With r²SCAN, we obtain for Li5Pt3Sb3 (I-4m2, no. 119) an atomic volume of 16.7 Å3/atom.
With r²SCAN, we obtain for Cu3In3Se4Br4 (P-4, no. 81) an atomic volume of 27.8 Å3/atom.
Calculations on MgAl2SnAs4 (I-4, no. 82) with r²SCAN yield an atomic volume of 25.1 Å3/atom.
With r²SCAN, we obtain for zinc cadmium selenocyanate (I-4, no. 82) an atomic volume of 22.1 Å3/atom. Experimentally, it has a volume of 21.24 Å³/atom (291 K, diffraction).
Calculations on LiNbNiZn (F-43m, no. 216) with PBE yield an atomic volume of 13.2 Å3/atom.
Calculations on tantalum(IV) oxide (P21/c, no. 14) with r2SCAN+rVV10 yield an atomic volume of 11.6 Å3/atom. As measured, TaO2 (I41/a) has a volume of 11.31 Å³/atom (diffraction).
Calculations on OsB2 (P63/mmc) with r²SCAN yield an atomic volume of 9.0 Å3/atom. In the lab, OsB2 (Pmmn) shows a volume of 9.14 Å³/atom (diffraction).
With r²SCAN, we obtain for K2ScReO6 (Fm-3m) an atomic volume of 12.7 Å3/atom.